First-principles data

Ca5Ti2N6 (space group C2/c); r²SCAN shifted to the HSE06 gap; long-wavelength index of refraction: 2.30; high-frequency dielectric constant: 5.29; n(589 nm): 2.43; Δn (long-wavelength limit): 0.041; birefringence at 589 nm: 0.063; Abbe value: 12
Li2HoSbS4 (space group P2/m); r²SCAN shifted to the HSE06 gap; long-wavelength index of refraction: 2.79; high-frequency dielectric constant: 7.78; n(589 nm): 3.10; Δn (long-wavelength limit): 0.196; birefringence at 589 nm: 0.297; absorption threshold for vertical transitions at α = 1 μm⁻¹: 2.50 eV
Na3WF8 (space group C2/c); r²SCAN+U shifted to the HSE06 gap; long-wavelength index of refraction: 1.52; high-frequency dielectric constant: 2.32; n(589 nm): 1.54; Δn (long-wavelength limit): 0.025; birefringence at 589 nm: 0.027; Abbe value: 55
C14H10O5 (space group P-1); r²SCAN+rVV10 shifted to the HSE06 gap; long-wavelength index of refraction: 1.82; high-frequency dielectric constant: 3.32; n(589 nm): 1.88; Δn (long-wavelength limit): 0.396; birefringence at 589 nm: 0.464; Abbe value: 17
Cs4InBr5 (space group I4); r²SCAN+rVV10 shifted to the HSE06 gap; long-wavelength index of refraction: 1.76; high-frequency dielectric constant: 3.09; n(589 nm): 1.81; Δn (long-wavelength limit): 0.011; birefringence at 589 nm: 0.018; Abbe value: 19
Hf2O(AsO4)2 (space group C2/m); r²SCAN shifted to the HSE06 gap; long-wavelength index of refraction: 1.79; high-frequency dielectric constant: 3.20; n(589 nm): 1.81; Δn (long-wavelength limit): 0.030; birefringence at 589 nm: 0.031; Abbe value: 51
WOI3 (space group P4_2/mnm); r²SCAN+U+rVV10 shifted to the HSE06 gap; long-wavelength index of refraction: 3.00; high-frequency dielectric constant: 9.01; n(589 nm): 2.97; Δn (long-wavelength limit): 0.327; birefringence at 589 nm: 0.510; absorption threshold for vertical transitions at α = 1 μm⁻¹: 1.12 eV
CaCeInCl6 (space group P-31c); r²SCAN+U shifted to the HSE06 gap; long-wavelength index of refraction: 1.66; high-frequency dielectric constant: 2.77; n(589 nm): 1.69; Δn (long-wavelength limit): 0.017; birefringence at 589 nm: 0.017; Abbe value: 41
alpha-S; r²SCAN+rVV10 shifted to the HSE06 gap; long-wavelength index of refraction: 2.27; high-frequency dielectric constant: 5.17; n(589 nm): 2.39; Δn (long-wavelength limit): 0.296; birefringence at 589 nm: 0.350; Abbe value: 14; vs experimental value: refractive index 2.038 (native sulphur), size of the birefringence 0.291 (at 589 nm)
Rb2MgBr4 (space group I4/mmm); r²SCAN+rVV10 shifted to the HSE06 gap; long-wavelength index of refraction: 1.71; high-frequency dielectric constant: 2.92; n(589 nm): 1.74; Δn (long-wavelength limit): 0.003; birefringence at 589 nm: 0.003; Abbe value: 36
Ba3S4I2 (space group C2/c); r²SCAN+rVV10 shifted to the HSE06 gap; long-wavelength index of refraction: 2.11; high-frequency dielectric constant: 4.45; n(589 nm): 2.19; Δn (long-wavelength limit): 0.104; birefringence at 589 nm: 0.122; Abbe value: 19
K4NaNp3O12 (space group Im-3m); r²SCAN shifted to the HSE06 gap; long-wavelength index of refraction: 1.94; high-frequency dielectric constant: 3.77; n(589 nm): 1.99; Abbe value: 25; absorption threshold for vertical transitions at α = 1 μm⁻¹: 4.23 eV; calculated absorption onset relative to the band gap: 1.28 eV
K3GaSb2 (space group Ibam); r²SCAN+rVV10 shifted to the HSE06 gap; long-wavelength index of refraction: 2.81; high-frequency dielectric constant: 7.88; n(589 nm): 3.24; Δn (long-wavelength limit): 0.228; birefringence at 589 nm: 0.703; absorption threshold for vertical transitions at α = 1 μm⁻¹: 1.44 eV
NpTaO5 (space group C2/c); r²SCAN shifted to the HSE06 gap; long-wavelength index of refraction: 2.14; high-frequency dielectric constant: 4.57; n(589 nm): 2.20; Δn (long-wavelength limit): 0.155; birefringence at 589 nm: 0.158; Abbe value: 23
TlGdMnSe3 (space group Cmcm); r²SCAN+rVV10 shifted to the HSE06 gap; long-wavelength index of refraction: 2.64; high-frequency dielectric constant: 6.99; n(589 nm): 2.90; Δn (long-wavelength limit): 0.122; birefringence at 589 nm: 0.176; absorption threshold for vertical transitions at α = 1 μm⁻¹: 2.66 eV
K2NaTlCl6 (space group P21/c); r²SCAN+rVV10 shifted to the HSE06 gap; long-wavelength index of refraction: 1.75; high-frequency dielectric constant: 3.08; n(589 nm): 1.80; Δn (long-wavelength limit): 0.003; birefringence at 589 nm: 0.003; Abbe value: 20
NaTlSe (space group Pnma); r²SCAN+rVV10 shifted to the HSE06 gap; long-wavelength index of refraction: 2.80; high-frequency dielectric constant: 7.86; n(589 nm): 3.52; Δn (long-wavelength limit): 0.216; birefringence at 589 nm: 0.299; absorption threshold for vertical transitions at α = 1 μm⁻¹: 1.95 eV
CsClO3 (space group R3m); r²SCAN shifted to the HSE06 gap; long-wavelength index of refraction: 1.62; high-frequency dielectric constant: 2.64; n(589 nm): 1.64; Δn (long-wavelength limit): 0.143; birefringence at 589 nm: 0.150; Abbe value: 59; vs experimental value: refractive index 1.587 (powder, at 589 nm, in the basal plane, grain immersion in white light)
Rb2TlPaTe4 (space group P2/m); r²SCAN+rVV10 shifted to the HSE06 gap; long-wavelength index of refraction: 2.63; high-frequency dielectric constant: 6.94; n(589 nm): 3.30; Δn (long-wavelength limit): 0.435; birefringence at 589 nm: 0.994; absorption threshold for vertical transitions at α = 1 μm⁻¹: 1.73 eV
KCeAgTe3 (space group P2_1/m); r²SCAN+rVV10 shifted to the HSE06 gap; long-wavelength index of refraction: 3.02; high-frequency dielectric constant: 9.11; n(589 nm): 2.98; Δn (long-wavelength limit): 0.447; birefringence at 589 nm: 0.398; absorption threshold for vertical transitions at α = 1 μm⁻¹: 0.82 eV
C13H13ClN4O6 (space group P-1); r²SCAN+rVV10 shifted to the HSE06 gap; long-wavelength index of refraction: 1.74; high-frequency dielectric constant: 3.04; n(589 nm): 1.79; Δn (long-wavelength limit): 0.240; birefringence at 589 nm: 0.276; Abbe value: 19
P2S7 (space group P-1); r²SCAN+rVV10 shifted to the HSE06 gap; long-wavelength index of refraction: 2.37; high-frequency dielectric constant: 5.62; n(589 nm): 2.52; Δn (long-wavelength limit): 0.331; birefringence at 589 nm: 0.408; Abbe value: 10
ZnAu2O4 (space group I4_1/amd); r²SCAN shifted to the HSE06 gap; long-wavelength index of refraction: 2.26; high-frequency dielectric constant: 5.13; n(589 nm): 2.38; Δn (long-wavelength limit): 0.497; birefringence at 589 nm: 0.567; absorption threshold for vertical transitions at α = 1 μm⁻¹: 3.13 eV
Rh2(SO4)3 (space group R-3); r²SCAN shifted to the HSE06 gap; long-wavelength index of refraction: 1.94; high-frequency dielectric constant: 3.77; n(589 nm): 2.01; Δn (long-wavelength limit): 0.018; birefringence at 589 nm: 0.023; Abbe value: 17
CuRhO2 (space group P6_3/mmc); r²SCAN shifted to the HSE06 gap; long-wavelength index of refraction: 2.73; high-frequency dielectric constant: 7.47; n(589 nm): 2.97; Δn (long-wavelength limit): 0.137; birefringence at 589 nm: 0.141; absorption threshold for vertical transitions at α = 1 μm⁻¹: 3.00 eV
Ag2CoMnCl6 (space group R3); r²SCAN+U shifted to the HSE06 gap; long-wavelength index of refraction: 1.92; high-frequency dielectric constant: 3.67; n(589 nm): 1.96; Δn (long-wavelength limit): 0.042; birefringence at 589 nm: 0.046; Abbe value: 31
C20H22CuO4 (space group P-1); r²SCAN+rVV10 shifted to the HSE06 gap; long-wavelength index of refraction: 1.83; high-frequency dielectric constant: 3.35; n(589 nm): 1.92; Δn (long-wavelength limit): 0.559; birefringence at 589 nm: 0.690; Abbe value: 11
RbPuO3Cl (space group P2_1/m); r²SCAN shifted to the HSE06 gap; long-wavelength index of refraction: 1.91; high-frequency dielectric constant: 3.66; n(589 nm): 2.02; Δn (long-wavelength limit): 0.112; birefringence at 589 nm: 0.171; Abbe value: 7.9
KPbBr3 (space group Cmcm); r²SCAN shifted to the HSE06 gap + SOC; long-wavelength index of refraction: 2.06; high-frequency dielectric constant: 4.24; n(589 nm): 2.18; Δn (long-wavelength limit): 0.033; birefringence at 589 nm: 0.066; Abbe value: 10
Sr(SH)2·2H2O (space group C2/m); r²SCAN+rVV10 shifted to the HSE06 gap; long-wavelength index of refraction: 1.76; high-frequency dielectric constant: 3.10; n(589 nm): 1.80; Δn (long-wavelength limit): 0.055; birefringence at 589 nm: 0.062; Abbe value: 32
MgHg2F6 (space group P4_2/mnm); r²SCAN shifted to the HSE06 gap; long-wavelength index of refraction: 1.61; high-frequency dielectric constant: 2.59; n(589 nm): 1.63; Δn (long-wavelength limit): 0.030; birefringence at 589 nm: 0.031; Abbe value: 37
Sr2PbPuO6 (space group P21/c); r²SCAN shifted to the HSE06 gap; long-wavelength index of refraction: 2.34; high-frequency dielectric constant: 5.47; n(589 nm): 2.64; Δn (long-wavelength limit): 0.040; birefringence at 589 nm: 0.200; absorption threshold for vertical transitions at α = 1 μm⁻¹: 2.14 eV